Task: estimate the r2SCAN result for ordered Ba0.5Sr0.5TiO3 (space group #123).
Answer: mean atomic volume 12.3 Å³ per atom

Q: What does PBEsol give for the (001) facet of fcc cobalt (13.9 Å film)?
A: The E_vac − E_F is 4.78 eV.
Experiment gives Co (fcc, Fm-3m) a work function of 5 eV.

Q: What does PET-OMAD-S+D3(BJ) (machine-learned potential) give for ordered AlP0.5As0.25Sb0.25 (space group #8) (remark: without LO-TO splitting)?
A: The maximum zone-center phonon frequency (no LO-TO splitting) is 428 cm-1.

Q: What does LDA give for As substituting for Ge in Ni4GeSi3 (space group Pm) (1 in 4)?
A: The unit-cell edge length a is 5.108 angstrom, the lattice parameter b is 3.361 angstrom, the c-axis length is 5.522 angstrom, the mean distance between the dopant and its 8 nearest neighbours is 2.445 angstrom and the ΔV/V (per-atom volumes) is 0.232 %.

Task: estimate the PBEsol result for Mg7La (space group P4/mmm) (under +2% of biaxial strain in the (001) plane).
Answer: unit-cell edge length a 5.069 angstrom and c-axis length 7.784 angstrom

Q: What does HSEsol give for zinc-blende aluminum phosphide (space group #216)?
A: The theoretical band gap is 2.23 eV.
In experiments on AlP (F-43m), the band gap is 2.41 eV (adamantine, 300 K).

Task: estimate the rev-vdW-DF2 result for hexagonal molybdenum ditelluride.
Answer: theoretical band gap 0.72 eV
Experimentally, it has a band gap of 1.0 eV (2H).

Task: estimate the PET-MAD-S 1.6 (machine-learned potential) result for the (100) facet of WOS (space group #65) (6.9 Å film).
Answer: E_surf 0.55 J/m2